{"formula": "Pd2La2Ca", "sg": "No. 127", "case": "(100) face, 11.9 Å film", "xc": "DFT (r2SCAN)", "average nearest-neighbor distance ⟨dNN⟩ [angstrom]": 2.911, "geometric slab thickness excluding atomic radii [angstrom]": 10.46, "minimum interatomic distance [angstrom]": 2.808}
{"formula": "orthorhombic NiSi", "sg": "No. 62", "lab value": "Debye temperature = 497 K (single crystal, calorimetric, T^3 term of the low-temperature specific heat)", "xc": "DFT (PBEsol)", "elastic-constant Debye temperature TD [K]": 546.6}
{"formula": "ordered PbS0.125Se0.375Te0.5", "sg": "No. 166", "case": "neutral Pb vacancy (V_Pb) (next to 3 Se and 3 Te), 32-atom cell, from the pure elements", "xc": "r2SCAN+rVV10+SOC", "remark": "doubtful: it includes the strain energy of another functional's geometry", "defect formation energy [eV]": 2.14}
{"formula": "Mg2Pt3Pd8", "sg": "P-1", "xc": "hybrid DFT (HSE06)", "remark": "doubtful: it includes the strain energy of another functional's geometry", "E_form [eV/atom]": -0.40}
{"formula": "Ga4CuCo5", "sg": "No. 123", "xc": "hybrid DFT (HSE06)", "remark": "doubtful: it includes the strain energy of another functional's geometry", "E_form [eV/atom]": -0.03}
{"formula": "α-SnS", "case": "Be dopant on a Sn site (Be_Sn), 1 in 16", "xc": "DFT (PBEsol)", "substitution energy E_sub [eV]": -0.12}
{"formula": "Zn3Ga2RuSc3", "sg": "No. 189", "xc": "DFT (r2SCAN)", "mass density [g/cm^3]": 6.102, "average nearest-neighbor distance ⟨dNN⟩ [angstrom]": 2.586, "a-axis length [angstrom]": 6.495, "lattice constant c [angstrom]": 4.256, "mean bond length at the Zn site for 6-fold coordination [angstrom]": 2.603}
{"formula": "PtMg2", "sg": "No. 140", "case": "(101) face, 18.9 Å film", "xc": "r2SCAN+SOC", "E_vac − EF [eV]": 3.90}
{"formula": "InLiSe2", "sg": "No. 166", "case": "(10-10) face, 11.2 Å film", "xc": "optB88-vdW", "E_vac − EF [eV]": 5.51}
{"formula": "Mg2ZrRh", "sg": "P4mm", "case": "(110) surface, 4.6 Å film", "xc": "DFT (PBEsol)", "surface energy σ [J/m²]": 1.23}
{"formula": "Pt3RhCoLa", "sg": "No. 74", "xc": "r2SCAN+rVV10", "remark": "not the ground state", "magnetic moment [μ_B/atom]": 0.46}
{"formula": "CdNa6Ge2", "sg": "No. 12", "case": "Sb dopant on a Cd site (Sb_Cd), 1 in 4", "xc": "DFT (r2SCAN)", "DOS within ~0.4 eV of EF [states/eV per atom]": 0.258}